Computed values

| Formula | Space group | Case | Functional | Remark | Result | experimental value |
|---|---|---|---|---|---|---|
| Ti3CoZn2 | P4/mmm, tetragonal | - | DFT (LDA) | - | near-Fermi-level density of states (DOS, window half-width ≈ 0.2 eV) 0.778 states/eV per atom | - |
| Ba2LaNbO6 | C2/m, monoclinic | Mn_Nb center, 1 in 4 | DFT-HSE06 | doubtful: it includes the strain energy of another functional's geometry | substitution energy 7.1 eV | - |
| Ca2Sc2AlZn7 | Cmm2 | close pair | DFT-HSE06 | doubtful: it includes the strain energy of another functional's geometry | pair binding energy (negative = bound) -0.038 eV | - |
| Ti3Ni4As4 | I-42m, tetragonal | He_i× center, 33-atom cell, from the pure elements | MACE-MPA-0 (machine-learned potential) | - | E_f 0.7 eV | - |
| Sc2FePt | - | (110) thin film, about 11 Å thick, with Ru for the outermost Fe | DFT-HSE06 | - | calculated bandgap 0.0 eV | - |
| Ba2CaAg2S4 | C2/m | - | DFT-PBEsol | - | lattice parameter a 15.09 Å; length of lattice vector b 4.045 Å; c 7.414 Å | - |
| scheelite-type ScVO4 | - | Bi_Sc center, 1 in 8 | MN15 | - | calculated widest band gap in the vicinity of the Fermi level 5.285 eV; calculated HOMO-LUMO energy gap ΔEHL 5.285 eV | undoped ScVO4 (I41/amd): optical gap 3.49 eV (77 K, lowest band of the luminescence excitation spectrum) |
| Pb5Se2Te3 | R-3m, rhombohedral | - | DFT-HSE06 | - | V/N 32 Å³ per atom | - |
| Pd2NiZn | P4/mmm | Cd substituting for Zn, 1 in 8 | DFT-r2SCAN | doubtful: the cells may be in different spin or electronic states, so their differences needn't come from the stated change | near-Fermi-level density of states (DOS, window half-width ≈ 0.4 eV) 0.702 states/eV per atom | - |
| La3ZnIn2 | P-3m1, trigonal | - | HISS | - | calculated bandgap 0.0 eV | - |
| Bi3Sb2Se | C2/m, monoclinic | - | DFT-HSE06 | - | calculated bandgap 0.0 eV | - |
| Zn2GeTe4(101) | I-42m, tetragonal | 16.0 Å film | DFT-HSE06 | - | ionization energy 5.7 eV | - |
| In3AsS2(100) | Immm, orthorhombic | 7.9 Å film | r2SCAN+SOC | - | specific surface energy 0.4 J m⁻² | - |
| Bi2O2Te | I4/mmm | Sr substituting for Bi, 1 in 10 | DFT-HSE06 | doubtful: it includes the strain energy of another functional's geometry | substitution energy -3.9 eV | - |
| Sr2Au4ZnSi3 | P-4m2, tetragonal | V_Sr× center, 30-atom cell, from the pure elements | PET-OMat-S (machine-learned potential) | - | E_f 3.2 eV | - |
| HfRhNiZn(100) | I-4m2, tetragonal | 8.1 Å film | DFT-r2SCAN | - | average nearest-neighbor distance 2.591 Å; distance between the top and bottom atomic planes of the slab 6.420 Å; shortest interatomic distance 2.526 Å | - |